Calculated properties

* monoclinic KNaHfGeO5 (space group No. 4): DD-RSH-CAM with spin-orbit coupling calculated band-gap energy 7.1 eV
* cubic Zn3WN4 (space group No. 215): hybrid DFT (HSE06) calculated band-gap energy 3.1 eV [lab value: Zn3WN4 (Pmn21): band gap 4.0 eV (powder, diffuse reflectance)]
* tetragonal ZnBeS2 (space group No. 92): DD-RSH-CAM with spin-orbit coupling calculated band-gap energy 5.4 eV
* Ca3CdO4 (space group Pm-3m): DFT (r2SCAN) calculated band-gap energy 1.8 eV
* orthorhombic Al2TeO6 (space group No. 60): DD-r2SCANH with spin-orbit coupling calculated band-gap energy 6.0 eV
* Bi4S3F6 (space group I-43d): hybrid DFT (HSE06) calculated band-gap energy 1.5 eV
* rhombohedral KBiO3 (space group No. 167): hybrid DFT (HSE06) calculated band-gap energy 2.8 eV [lab value: KBiO3 (phase not stated): band gap 2.04 eV]
* TlCd2O2(BO3) (space group Pbam): DD-r2SCANH with spin-orbit coupling calculated band-gap energy 2.5 eV
* rhombohedral Mg4Cd4O(O2)F12 (space group No. 160): hybrid DFT (HSE06) calculated band-gap energy 3.7 eV
* rhombohedral Ca3SiO5 (space group No. 160): DD-r2SCANH calculated band-gap energy 6.4 eV
* cubic Li2Pd3B (space group No. 212): DFT (r2SCAN) calculated band-gap energy 0.0 eV [lab value: band gap 0 eV (a metal, no gap)]
* orthorhombic Bi2SF4 (space group No. 63): hybrid DFT (HSE06) calculated band-gap energy 3.0 eV
* κ-Ga2O3 (space group No. 33): DFT (r2SCAN) calculated band-gap energy 3.2 eV [lab value: band gap 4.9 eV (κ)]
* HfS2 (space group Fd-3m): r2SCAN+D4 calculated band-gap energy 0.9 eV [lab value: HfS2 (1T octahedral layered, P-3m1): band gap 1.96 eV]
* CdSnP2 chalcopyrite: DD-RSH-CAM with spin-orbit coupling calculated band-gap energy 1.2 eV [lab value: band gap 1.17 eV (chalcopyrite)]
* Cs5AuI4 (space group C2/m): hybrid DFT (HSE06) calculated band-gap energy 4.0 eV